Compound & Symmetry & Case & measured & Theory & Remark & Result \\
\hline
trigonal Se & P3$_1$21 & +1% axial strain in the [0001] direction & unstrained Se (chain-structured selenium, P3121): highest zone-centre phonon = 236 cm⁻¹ (powder, Raman spectroscopy) & optB88-vdW & without LO-TO splitting & maximum zone-center phonon frequency (no LO-TO splitting) 193 cm^-1 \\
trigonal AuAgBrI & P3m1 & - & - & PET-MAD-S 1.6+D3(BJ) (machine-learned potential) & - & wavenumber of the lowest-lying optical phonon at the Brillouin zone centre (negative if imaginary) -48.52 cm^-1 \\
Sb4Se3S3 & Pmn21 & -2.4% biaxial strain in the (010) plane & - & PET-MAD-S 1.6+D3(BJ) (machine-learned potential) & - & volume per atom 25.8 Å^3/atom \\
YScN2 & P4/mmm & - & - & LDA & - & elastic stiffness coefficient c$_{44}$ 146.4 GPa; VRH Poisson's ratio 0.200; polycrystalline longitudinal elastic wave velocity v$_l$ 8.605 km/s; transverse elastic wave velocity in the polycrystal 5.269 km/s; Debye temperature (elastic) 747.0 K \\
triclinic Mg$_4$Se$_3$S$_5$ & P1 & - & - & MACE-MPA-0 (machine-learned potential) & - & arithmetic mean of the Voigt and Reuss shear moduli 16.49 GPa; VRH Young's modulus 44.24 GPa; VRH Poisson's ratio 0.341; polycrystalline longitudinal elastic wave velocity v$_l$ 4.734 km/s; transverse elastic wave velocity in the polycrystal 2.325 km/s; Debye temperature (elastic) 275.6 K \\
monoclinic V$_2$W$_3$C$_2$N$_3$ & Pm & - & - & LDA & - & volume per atom 9.3 Å^3/atom \\
rhombohedral Pb$_2$SSe & R-3m & - & - & GGA-PBE & - & arithmetic mean of the Voigt and Reuss shear moduli 28.62 GPa; VRH Young's modulus 72.06 GPa; elastic stiffness coefficient c$_{11}$ 85.90 GPa; elastic stiffness coefficient c$_{12}$ 26.40 GPa; elastic stiffness coefficient c$_{13}$ 37.40 GPa \\
triclinic Y$_2$CoGe$_2$O$_8$ & P1 & - & - & r²SCAN & - & magnetic moment 0.00 μ_B/atom \\